DFT results

crystal	space group	method	cell volume per atom [Å3/atom]	experiment
C$_{12}$H$_{12}$N$_{2}$Te$_{2}$	P$\bar{1}$	r2SCAN+rVV10	11	volume = 11.63 Å³/atom (93 K, diffraction)